Computed values

Ho6NpO12 (R-3) by r2SCAN -> volume per atom 14 Å3/atom
Hf$_2$Ni$_2$Pd (P4/mbm) by r2SCAN -> volume per atom 16 Å3/atom
YVW$_2$O$_8$ (P2/c) by r²SCAN+U -> volume per atom 12 Å3/atom
CuZn$_3$InS$_5$ (C222$_1$) by r2SCAN -> volume per atom 20 Å3/atom
LiBC (P6$_3$/mmc) by r²SCAN+rVV10 -> volume per atom 8 Å3/atom
AcMnO3 (Pm-3m) by r2SCAN -> volume per atom 12 Å3/atom
Zr$_2$Co$_2$Ga (Immm) by r2SCAN -> volume per atom 16 Å3/atom
Sc$_2$RhGa (Fm$\bar{3}$m) by r²SCAN+rVV10 -> volume per atom 17 Å3/atom
Ag$_{16}$Ga$_{15}$SbTe$_8$S$_{24}$ (P1) by r²SCANh -> volume per atom 24 Å3/atom
TcCo$_5$Al$_2$ (I4/mmm) by r2SCAN -> volume per atom 12 Å3/atom
Rb$_2$MnAs$_2$ (Ibam) by r2SCAN -> volume per atom 33 Å3/atom
Ti$_4$NbSiSb$_2$ (I4/mcm) by r2SCAN -> volume per atom 18 Å3/atom
Cu$_2$MoBr$_6$ (R$\bar{3}$) by r²SCAN+rVV10 -> volume per atom 25 Å3/atom
SnWO4 (Pnna) by r²SCAN+rVV10 -> volume per atom 14 Å3/atom [experiment: volume = 13.65 Å³/atom (diffraction)]
LuBi(BO$_3$)$_2$ (R$\bar{3}$) by HSE06 -> volume per atom 12 Å3/atom
AgZnInTe$_3$ (C222) by r²SCAN+rVV10 -> volume per atom 32 Å3/atom
Al$_5$Se$_8$ (F$\bar{4}$3m) by r2SCAN -> volume per atom 22 Å3/atom
LuY35Mo6O72 (P1) by r2SCAN -> volume per atom 13 Å3/atom
Ti$_8$O$_9$ (C2/m) by r2SCAN -> volume per atom 10 Å3/atom
MgHgZn$_2$Se$_4$ (I$\bar{4}$2m) by r²SCANh -> volume per atom 25 Å3/atom
Y$_2$In (P6$_3$/mmc) by r2SCAN -> volume per atom 28 Å3/atom [experiment: volume = 28.26 Å³/atom (diffraction)]
Sr2Au3Ga (Cm), no spin by r2SCAN -> volume per atom 24 Å3/atom
BaPbSi$_2$O$_6$ (Cmcm) by r2SCAN -> volume per atom 16 Å3/atom [experiment: volume = 15.51 Å³/atom (296 K, diffraction)]
Y3TlN (#221) by r2SCAN -> volume per atom 22 Å3/atom